DFT results

* cadmium selenogallate [P-42m, #111]: GW (G0W0@r²SCAN) calculated smallest direct gap 2.279 eV [experiment: CdGa2Se4 (I-4): smallest direct gap = 2.5 eV (photoconductivity)]
* ordered Mg₀.₂₅Zn₀.₇₅Te [P-43m, #215], -3% biaxial strain in the (110) plane: evGW0@r²SCAN calculated smallest direct gap 2.590 eV [experiment: unstrained Mg0.25Zn0.75Te (alloy, F-43m): band gap = 2.4 eV (UV-vis-NIR transmittance)]
* spinel CdIn2O4 [Fd-3m], +1% uniaxial strain along [001]: PBE0 calculated smallest direct gap 3.307 eV, E(ε) − E(0) 0.415 meV atom⁻¹, σ (uniaxial, tension positive) 0.977 GPa
* lithium hexafluoroarsenate(V) [Fm-3m, #225]: DD-PBE0 calculated smallest direct gap 12.98 eV
* La₂CN₂O₂ [P-3m1, #164]: DD-PBE0 calculated smallest direct gap 5.841 eV
* ordered Si₀.₅Ge₀.₁Sn₀.₄ [I-4m2, #119], at 4 GPa: r²SCAN calculated smallest direct gap 0.435 eV
* ordered Cd₀.₅Zn₀.₅S₀.₅Se₀.₅ [P-4m2, #115], on the lattice of MgZnSSe: WC calculated smallest direct gap 1.022 eV [experiment: Cd0.5Zn0.5S0.5Se0.5 (wurtzite, P63mc): band gap = 2.43 eV (film, 300 K, optical transmission)]
* ordered In₀.₅Al₀.₅P₀.₇₅As₀.₂₅ [R3m, #160], on the lattice of In2Ga2P3As: HISS calculated smallest direct gap 2.191 eV
* InBiO₄ [C2/c, #15]: HSE calculated smallest direct gap 1.126 eV
* ordered Rb₂Te₀.₅Se₀.₅ [P4/mmm, #123]: r²SCAN calculated smallest direct gap 2.208 eV
* ScCuSe₂ [P-3m1, #164]: WC calculated smallest direct gap 0.618 eV
* YIn₂SbTe₆ [Pm, #6], on the lattice of BiIn2SbTe6: HSE calculated smallest direct gap 1.017 eV
* Ge2CdS2Te [P3m1]: r²SCAN calculated smallest direct gap 0.896 eV
* BaPbF₄ [P4/mmm, #123]: HSE calculated smallest direct gap 6.407 eV, hole effective mass mh* harmonically averaged over directions 2.382 m_e
* InAlBP₃ [Cm, #8], +2.4% uniaxial strain along [010]: rMGGAC calculated smallest direct gap 1.275 eV
* InBPAs [Pmm2, #25]: LAK (remark: doubtful: the gap is so narrow that the bands may be crossed or inverted) calculated smallest direct gap 0.303 eV